DFT results

GGA-PBE run on AlIn₂N₃ (P-3m1) (remark: doubtful) finished: hole eff. mass (directional harmonic avg.) = 0.692 m_0
GGA-PBEsol run on SiC₇ (P-43m), +1% (001) biaxial strain finished: calculated minimum direct band gap = 2.527 eV
SevenNet-0 (machine-learned potential) run on Hf₂SnO₆ (P-3m1) finished: atomic volume = 11.2 Å3/atom
PBEsol+SOC run on NiPt (Pm-3m), at 1.5 GPa finished: mean density of states in a window of roughly ±0.2 eV centred on EF = 1.589 states/eV per atom, Fermi velocity averaged over the Fermi surface = 2.916 10⁵ m/s
GGA-PBE run on rocksalt TiN (Fm-3m), at p = 3 GPa finished: atomic volume = 9.5 Å3/atom; vs measured: TiN (Fm-3m) at ambient pressure: volume 9.49 Å³/atom (diffraction)
PBE+D4 run on Ga4AlP2As3 (R3m), -1.5% biaxial strain in the (0001) plane finished: atomic volume = 21.3 Å3/atom
HSE run on NiAs-type CrSe, sheared by +5.4% between the [1-100] and [0001] axes (remark: not the ground state) finished: largest local spin magnetic moment μ_spin = 3.940 μ_B; vs measured: unstrained CrSe (P63/mmc): ordered moment 2.9 μB (powder, for Cr, in the basal plane, neutron diffraction)
GGA-PBE run on Sc₂InAlN₄ (Pmmm), +0.75% (001) biaxial strain finished: atomic volume = 11.3 Å3/atom
GGA-PBEsol run on C, sheet, -2% uniaxial strain in its plane, at right angles to a shortest lattice vector finished: wavenumber of the lowest-lying optical phonon at the Brillouin zone centre (negative if imaginary) = 871.7 cm⁻¹
r²SCAN run on Ge₅STe₄ (Cm), +2.4% (001) biaxial strain finished: distance from Te to its farthest first-shell neighbor = 3.450 angstrom, lattice strain perpendicular to the (001) planes = -1.881 %
rev-vdW-DF2 run on MnBi₂Se₂Te₂ (R3m), +1% (0001) biaxial strain finished: a-axis lattice constant = 4.237 angstrom, c = 39.15 angstrom, mass per unit volume = 7.252 g/cm^3, ⟨dNN⟩ = 2.897 angstrom, shortest Te–X distance (X in the first shell) = 2.929 angstrom, distance from Te to its farthest first-shell neighbor = 3.255 angstrom
GGA-PBE run on cotunnite-type BaCl₂ finished: atomic volume = 30.4 Å3/atom; vs measured: volume 29.24 Å³/atom (diffraction)
DFT-LDA run on Ta (Im-3m) finished: mean density of states in a window of roughly ±0.2 eV centred on EF = 1.290 states/eV per atom, Fermi velocity averaged over the Fermi surface = 6.327 10⁵ m/s
GGA-PBEsol run on Pb₂MnS₃ (C2/m) finished: shortest S–X distance (X in the first shell) = 2.600 angstrom, distance from S to its farthest first-shell neighbor = 2.949 angstrom
r²SCAN run on hcp La, under biaxial strain of +1.6% in the (0001) plane, other dimensions fixed finished: calculated Eg = 0.00 eV; vs measured: unstrained La (fcc, Fm-3m): band gap 0 eV (a metal, no gap)
GGA-PBEsol run on GeSb2S2Te2 (Cm) finished: formation energy from the elements = -0.09 eV per atom
r²SCAN run on Nb₃WO₈ (P2/m), +1% (001) biaxial strain finished: atomic volume = 11.7 Å3/atom
Stillinger-Weber (force field) run on WSeTe, sheet, +1% uniaxial strain in its plane, at right angles to a shortest lattice vector finished: strain energy = 1.079 meV/atom, uniaxial stress as force per unit width (positive for tension) = 1.020 N/m
CHGNet 0.3.0+D3(BJ) (machine-learned potential) run on β-Si₃N₄ (P6₃/m), +1% strain applied along the [0001] axis finished: atomic volume = 10.5 Å3/atom; vs measured: unstrained Si3N4 (P63/m): volume 10.40 Å³/atom (295 K, diffraction)
PBE+D3(BJ) run on SnPtS₄ (P3m1) finished: calculated Eg = 0.42 eV
PBE+D3(BJ) run on 4H-SnS₂ (P6₃mc) finished: a-axis lattice constant = 3.666 angstrom, c = 11.63 angstrom, mass per unit volume = 4.483 g/cm^3, ⟨dNN⟩ = 2.582 angstrom; vs measured: a = 3.645 Å (4H); SnS2 (α): density 4.5 g/cm³
GGA-PBEsol run on MoNb2N3 (P-3m1) finished: mean density of states in a window of roughly ±0.2 eV centred on EF = 0.556 states/eV per atom
PBE+U run on Sm₂CoPtO₆ (P2₁/c) finished: a-axis lattice constant = 5.407 angstrom, unit-cell edge length b = 5.844 angstrom, c = 9.446 angstrom, interaxial angle β in the conventional cell = 124.8 deg
DFT-LDA run on rocksalt RbH finished: calculated Eg = 2.50 eV; vs measured: band gap 4.91 eV (powder, optical transmission)
GGA-PBEsol run on Ba₃HfTi₂O₉ (P4/mmm), at p = 3 GPa finished: a-axis lattice constant = 4.034 angstrom, c = 12.01 angstrom, mass per unit volume = 7.053 g/cm^3, ⟨dNN⟩ = 2.151 angstrom
GGA-PBE run on Zr₂TiCrN₄ (P2/m) finished: formation energy from the elements = -1.33 eV per atom
MS2 run on WMoCSi (Pmm2), +1% biaxial strain in the (100) plane finished: mean density of states in a window of roughly ±0.2 eV centred on EF = 0.483 states/eV per atom, Fermi velocity averaged over the Fermi surface = 3.655 10⁵ m/s
MACE-MPA-0 (machine-learned potential) run on PdPt₃Ge₂Si₂ (Pm), -1.2% (001) biaxial strain finished: strain energy = 2.902 meV/atom, average in-plane stress (tensile positive) = -2.474 GPa
GGA-PBE run on α-quartz SiO₂, +1% (11-20) biaxial strain finished: calculated Eg = 5.68 eV; vs measured: unstrained SiO2 (quartz, P3121): band gap 9.0 eV (approximate)
GGA-PBE run on K2WCl6 (Fm-3m), at 1 GPa finished: electronic density of states at the Fermi level N(EF) = 1.387 states/eV per atom
DFT-LDA run on Hf₂TiVN₄ (Cmmm), +1% (001) biaxial strain finished: net magnetic moment μ = 0.10 μB/atom
GGA-PBE run on Mg2AlNbO6 (R3), R3 order with 54% unlike pairs finished: mass per unit volume = 4.193 g/cm^3, ⟨dNN⟩ = 1.926 angstrom, a-axis lattice constant = 5.105 angstrom, c = 27.85 angstrom